Simulation summary

We ran MACE-MPA-0 (machine-learned potential) on NbZrHf2Se8 (P-4m2, #115) and found that its lowest optical phonon frequency at Γ (imaginary shown as negative) is -34.42 cm-1.

We ran GLLB-SC on vacancy-ordered double perovskite Cs2PtCl6 (Fm-3m) and found that its directional harmonic mean hole mass ⟨1/mh*⟩⁻¹ is 4.509 m_e.

Measurements on Fe0.6Ni0.4 (alloy, Fm-3m) find a saturation moment per atom of 1.82 μB. When Ni2Fe3 (C2/m, #12) is calculated with PW91, the total magnetic moment per atom is 1.72 μ_B/atom.

When BaTeF6 (Fdd2, #43) is calculated with optB88-vdW, the average electron effective mass is 3.67 m_e.

We ran CHGNet 0.3.0 (machine-learned potential) on ZnB2CSi (Pmn21) (+1.2% uniaxial strain along [100]) (remark: doubtful: it relaxed to a cell whose proportions differ from the given one's by over 8%) and found that its cell volume per atom is 13.1 A^3/atom.

We ran GFN1-xTB (tight binding) on SnSi7C8 (R3m) (+2% biaxial strain in the (0001) plane) and found that its average electron effective mass is 0.79 m_e.

We ran r2SCAN on Ga7P2As5 (R3m, #160) and found that its mass per unit volume is 4.983 g/cm^3, its mean distance to the closest neighbouring atom is 2.411 Å, its length of lattice vector a is 3.963 Å, its lattice constant c is 67.96 Å and its average distance from the Ga site to its 4 nearest neighbors is 2.427 Å.

We ran AM05 on VTiZrSi3 (Amm2, #38) (applied [001]–[010] shear of +0.75%) and found that its calculated E_gap is 0.00 eV.

We ran r2SCAN on FeScCa3O6 (R-3c, #167) and found that its calculated E_CBM − E_VBM over the mesh k-points only (may exceed the true Eg, taken as 0 if below 0.1 eV) is 1.51 eV.

In experiments on unstrained SnSe2 (CdI2 type, P-3m1), the smallest direct gap is 1.62 eV (single crystal, 300 K, forbidden direct transitions, optical absorption edge). When CdI2-type tin diselenide (under uniaxial strain of -1.5% in the [0001] direction) is calculated with GW (G0W0 from PBE), the calculated Eg (direct) is 1.146 eV.

When Nb2Ti5N7 (C2/m, #12) (ordered C2/m structure with 48% unlike-atom pairs) is calculated with LDA, the cell volume per atom is 9.5 A^3/atom.

When HfZrO4 (Pmmn) (+2% biaxial strain in the (001) plane, other dimensions held) is calculated with PBEsol, the calculated E_gap is 3.82 eV.

When Sn2BiKO6 (Amm2, #38) (under uniaxial strain of -2% in the [010] direction) is calculated with PBE, the cell volume per atom is 14.1 A^3/atom.

When SnCdLi2Si2 (R3m, #160) (at the lattice parameters of Li2CdSnGe2) is calculated with PBE, the mean density of states in a window of roughly ±0.2 eV centred on EF is 0.176 states/eV per atom.

We ran PBEsol on a two-dimensional (2D) nanosheet of BiSbSTe2 (remark: doubtful) and found that its conduction band minimum below the vacuum level is 4.90 eV.

We ran MACE-MPA-0 (machine-learned potential) on monoclinic indium germanate (applied [100]–[010] shear of +1.8%) and found that its total energy per atom referenced to zero strain is 0.629 meV per atom and its shearing stress (τ) is 0.829 GPa.

When InGaAl6N8 (Pm) (+2.4% uniaxial strain along [010], other dimensions held) is calculated with PBEsol, the mean distance to the closest neighbouring atom is 1.919 Å, the minimum first-shell coordination distance d_min of N is 1.847 Å and the longest N–X distance (X = first-shell neighbor) is 2.151 Å.

We ran PBEsol on Al5Ti3 (Pmmm, #47) (under uniaxial strain of -1% in the [100] direction) and found that its cell volume per atom is 15.6 A^3/atom.

We ran r2SCAN on Cu2VGe (P4/mmm, #123) and found that its calculated E_gap is 0.00 eV.

When Mo2TaNb (P4/mmm, #123) is calculated with PET-OMAD-S (machine-learned potential) (remark: without LO-TO splitting), the highest-frequency Γ mode without LO–TO splitting is 244 cm-1.

When VTaO5 (P2/m, #10) is calculated with AM05, the formation energy from the elements is -2.52 eV per atom.

We ran MACE-MPA-0 (machine-learned potential) on In2Sc3N5 (C2/m, #12) (under uniaxial strain of +0.5% in the [001] direction) and found that its total energy per atom referenced to zero strain is 0.267 meV per atom and its σ_uniaxial (tensile > 0) is 1.413 GPa.

We ran PET-OMat-S (machine-learned potential) on Co7Cu3 (Amm2) and found that its modulus of rigidity (Hill average) is 72.84 GPa and its Hill Young's modulus EH is 191.9 GPa.

We ran MACE-MPA-0 (machine-learned potential) on Sn4Ni4CuAg7 (Pm, #6) ((010) in-plane biaxial strain of +2%) and found that its cell volume per atom is 17.2 A^3/atom.

When ReMoSe4 (P-6m2, #187) is calculated with LDA (remark: doubtful: it includes the strain energy of another functional's geometry), the formation energy from the elements is -0.35 eV per atom.

When GaScO3 (R32) is calculated with RPBE (remark: doubtful: it includes the strain energy of another functional's geometry), the formation energy from the elements is -2.49 eV per atom.

Experimentally, HfO2 (phase not stated) has a density of 10.108 g/cm³ (X-ray diffraction). When HfO2 (P42/nmc) is calculated with PBEsol, the length of lattice vector a is 3.565 Å, the lattice constant c is 5.144 Å, the mass per unit volume is 10.69 g/cm^3, the mean distance to the closest neighbouring atom is 2.067 Å, the minimum first-shell coordination distance d_min of Hf is 2.067 Å and the longest Hf–X distance (X = first-shell neighbor) is 2.346 Å.

When Zr2CN (P4/mmm, #123) is calculated with PET-OMat-S (machine-learned potential), the lowest optical phonon frequency at Γ (imaginary shown as negative) is 211.7 cm-1.

We ran HSE06 on TiHfSe4 (P21/m, #11) (ordered P21/m structure with 25% unlike-atom pairs) and found that its calculated E_gap is 1.16 eV.

We ran r2SCAN on a two-dimensional (2D) nanosheet of MoWS4 (biaxial strain ε∥ = -1%) and found that its mean distance to the closest neighbouring atom is 2.399 Å, its z_max − z_min of the atomic positions is 3.138 Å, its minimum first-shell coordination distance d_min of W is 2.395 Å and its longest W–X distance (X = first-shell neighbor) is 2.405 Å.

We ran HSE06 on CrVO4-type PVO4 (Cmcm, #63) (moments aligned ferromagnetically) and found that its total magnetic moment per atom is 0.33 μ_B/atom.

In the lab, unstrained InP (zinc blende (B3), F-43m) shows a highest zone-centre phonon of 306.9 cm⁻¹ (confocal micro-Raman). When wurtzite InP (P63mc) (+2% biaxial strain in the (0001) plane, other dimensions held) is calculated with Vashishta (force field) (remark: without LO-TO splitting), the highest-frequency Γ mode without LO–TO splitting is 338 cm-1.